DFT results

| Formula | Symmetry | System | Functional | Remark | Result | measured |
|---|---|---|---|---|---|---|
| Ag2NiAu9 | C2/m | - | WC | doubtful: it includes the strain energy of another functional's geometry | formation enthalpy 0.02 eV per atom | - |
| In3Ga3P5As | P3m1 | +2% uniaxial strain along [1-100], other dimensions held | r2SCAN | - | strain energy E_s 3.684 meV/atom; uniaxial stress (tension positive) 2.575 GPa | - |
| BaSr3Hf4O12 | Amm2 | - | PBEsol | - | V/N 13.7 Å³ per atom | - |
| rhombohedral Bi2Te3 | R-3m | +2.4% uniaxial strain along [0001] | r2SCAN+D3(BJ) | - | directional harmonic mean hole mass ⟨1/m_h*⟩⁻¹ 0.254 m₀ | unstrained Bi2Te3 (R-3m): hole mass = 0.21 m_e (300 K) |
| MnCu4Zn5 | P4/mmm | - | PBEsol | - | unit cell dimension a 2.666 Å; length of lattice vector c 17.48 Å; theoretical density 8.506 g/cm³; average nearest-neighbor distance ⟨d_NN⟩ 2.567 Å | - |
| Be2Hf | P6/mmm | - | HSE12s | - | DOS within ~0.2 eV of E_F 0.411 states/eV per atom; ⟨v_F⟩ 6.615 10⁵ m/s | - |
| C3H12AlN | R3m | at 3 GPa | r2SCAN+D3(BJ) | - | V/N 7.8 Å³ per atom | - |
| Ba3V2O8 | R-3m | +0.5% strain applied along the [1-100] axis | PBEsol | - | V/N 15.5 Å³ per atom | unstrained Ba3V2O8 (R-3m): volume = 15.70 Å³/atom (diffraction) |